Simulation summary

Formula & Space group & lab value & Theory & Remark & Result \\
\hline
AlB2-type Si2Yb & - & - & DFT-r2SCAN & - & colour CIELAB (L*) 87; colour CIELAB (a*) -2; colour CIELAB (b*) 12; colour CIELAB (C*) 12 \\
NbFe4Pt5 & P4/mmm & - & DFT-r2SCAN & - & resistivity times mean free path along worst axis 37.7 ×10⁻¹⁶ Ω m² \\
Sr2In5Sn intermetallic & I4mm & - & DFT-r2SCAN & - & resistivity times mean free path along worst axis 23.9 ×10⁻¹⁶ Ω m² \\
Zr2Cu intermetallic & C2/m & Zr2Cu (I4/mmm): formation enthalpy -33 kJ/mol (by calorimetry) & DFT-r2SCAN & - & formation energy -0.08 eV/atom \\
C13H11Cl2CuN3OS & P-1 & - & r2SCAN+rVV10 & - & calculated least direct gap 0.92 eV \\
Gd2Cu2In intermetallic & P4/mbm & - & DFT-r2SCAN & - & field gradient Vzz (Gd) 5.67 ×10²¹ V/m²; field gradient's asymmetry (Gd) 0.75; quadrupole coupling size (Gd) 174 MHz; highest NQR line (Gd) 94.9 MHz; field gradient Vzz (Cu) 4.45 ×10²¹ V/m²; field gradient's asymmetry (Cu) 0.55 \\
scheelite-type H4NO4Re & I4_1/a & - & r2SCAN+rVV10 & - & mean Bader charge (N) -1.18 e; mean Bader charge (H) 0.51 e; mean Bader charge (Re) 2.95 e; mean Bader charge (O) -0.95 e \\
BaRu2Si2 (barium ruthenium silicide) & I4/mmm & - & DFT-r2SCAN & - & mean Bader charge (Ba) 1.31 e; mean Bader charge (Ru) -1.00 e; mean Bader charge (Si) 0.35 e \\
K4VF6 (potassium vanadium fluoride) & R-3c & - & r2SCAN+U & - & calculated least direct gap 2.32 eV \\
Ba2CuF14MgV2 & C2/c & - & r2SCAN+U & - & electron density of states mass 24 m_e; effective density of conduction states at 300 K 2.9e+21 per cm³; distance to the next conduction band of its spin 0.00 eV; distance to the conduction bottom of the other spin 2.05 eV; hole density of states mass 17 m_e; effective density of valence states at 300 K 1.8e+21 per cm³ \\
Sr2NdTaO6 & P21/c & - & DFT-r2SCAN & - & electron mass (along b) 0.71 m_e; electron mass (at 11° from [10−1]) 0.88 m_e; electron mass (at 24° from [101]) 0.92 m_e \\
RhPd3Sn4 intermetallic & Pm & - & DFT-r2SCAN & - & states at the Fermi level 0.25 per eV per atom \\
Sr3In2(PO4)4 & P21/c & - & DFT-r2SCAN & - & elastic constant (C44) 26.5 GPa; elastic constant (C55) 47.2 GPa; elastic constant (C66) 60.3 GPa; elastic constant (C15) 5.0 GPa; elastic constant (C25) 16.5 GPa; elastic constant (C35) -1.9 GPa \\
GeSiY & Cmcm & - & DFT-r2SCAN & - & electrons per atom (filled shells, Y 4d) 2.2; band centre from the Fermi level (filled shells, Y 4d) -2.26 eV; electrons per atom (filled shells, Ge 4s) 1.4; band centre from the Fermi level (filled shells, Ge 4s) -7.90 eV; electrons per atom (filled shells, Ge 4p) 2.7; band centre from the Fermi level (filled shells, Ge 4p) -2.39 eV \\
Cs2F5NaOTi & I4mm & - & DFT-r2SCAN & - & hole mass (in the ab plane) 2.7 m_e \\
YMg3Pt12 intermetallic & P4/mmm & - & DFT-r2SCAN & - & interband ε2 (0.5 eV) 68; interband ε2 (0.75 eV) 38; interband ε2 (1 eV) 34; interband ε2 (1.25 eV) 28; interband ε2 (1.5 eV) 26; interband ε2 (2 eV) 25 \\
NbO12P4 & C2/c & - & DFT-r2SCAN & - & hole mass (along b) 36 m_e \\
MgHfCoRh intermetallic & F-43m & - & DFT-r2SCAN & - & unscreened plasma energy of free electrons 4.02 eV; lowest plasmon 14.74 eV; sunlight absorbed by an opaque piece 46 %; daylight through a 10 nm film 27 %; mean interband ε2 from 800 to 2500 nm 26 \\
KGa3 & I-4m2 & - & DFT-r2SCAN & - & r2SCAN gap without the coupling 0.42 eV \\
YMg9Zn2 & I41/amd & - & DFT-r2SCAN & - & states at the Fermi level per eV per atom of its element (Y 4d) 1.52; states at the Fermi level per eV per atom of its element (Zn 3d) 0.004 \\
Mg5CoO6 (magnesium cobalt oxide) & C2/m & - & r2SCAN+U & - & magnetic moment 0.00 μB/atom \\
Ag3Br6I2Pt & C2/m & - & r2SCAN+rVV10 & - & nearest neighbours (Pt–Br) 2.49 Å; nearest neighbours (Ag–I) 2.77 Å; nearest neighbours (Ag–Br) 2.84 Å \\
Sc4CBiSb & Cmcm & - & DFT-r2SCAN & - & resistivity times mean free path along worst axis 33.0 ×10⁻¹⁶ Ω m²; spin polarisation of current 19 % \\
SrMg2Rh & Cmcm & - & DFT-r2SCAN & - & absorption of a small sphere in water (400 to 700 nm) 23 μm²/μm³; absorption of a small sphere in water (700 to 1350 nm) 6.9 μm²/μm³ \\
RbNaTa2O6 & P4/mmm & - & DFT-r2SCAN & - & quadrupole coupling size (Na) 0.159 MHz; highest NQR line (Na) 0.079 MHz; field gradient Vzz (Ta) -1.01 ×10²¹ V/m²; field gradient's asymmetry (Ta) 0.00; quadrupole coupling size (Ta) 77.6 MHz; highest NQR line (Ta) 16.6 MHz \\
Au2BaSiTe4 & I-42m & - & r2SCAN+rVV10 & - & wavelength (dip in reflectance) 400 nm; reflectance (dip in reflectance) 33 % \\
Y5Ru4Ga intermetallic & P4/mmm & - & DFT-r2SCAN & - & electrons per atom (filled shells, Ga 4p) 2.2; band centre from the Fermi level (filled shells, Ga 4p) -1.85 eV \\
CsBaInF6 (cesium barium indium fluoride) & Imma & - & r2SCAN shifted to the HSE06 gap & - & refractive index at long wavelengths 1.46; electronic permittivity 2.14; refractive index at 589 nm 1.47; birefringence at long wavelengths 0.012; birefringence at 589 nm 0.013; Abbe number 82 \\
Zr6AuBi intermetallic & I4/mmm & - & DFT-r2SCAN & - & states at Fermi level with spin-orbit coupling 1.10 per eV per atom \\
Pd7ZnSb2Te2 & I4/mmm & - & DFT-r2SCAN & - & colour CIELAB (L*) 84; colour CIELAB (a*) 3; colour CIELAB (b*) 4; colour CIELAB (C*) 5 \\
LaMg2Cu2 intermetallic & C2/m & - & DFT-r2SCAN & - & elastic constant (C11) 88.8 GPa; elastic constant (C12) 52.0 GPa; elastic constant (C13) 29.1 GPa; elastic constant (C22) 71.7 GPa; elastic constant (C23) 43.6 GPa; elastic constant (C33) 94.5 GPa \\
La2NiPd3Al2 intermetallic & P3m1 & - & DFT-r2SCAN & metallic, and in good metals electrons carry most of the heat & electronic thermal conductivity by Wiedemann Franz at 300 K 34 W/(m K); bulk over shear modulus 2.73; longitudinal sound speed 4.25 km/s; transverse sound speed 2.11 km/s; mean sound speed 2.37 km/s; Debye temperature 258 K; minimum lattice thermal conductivity 0.63 W/(m K) \\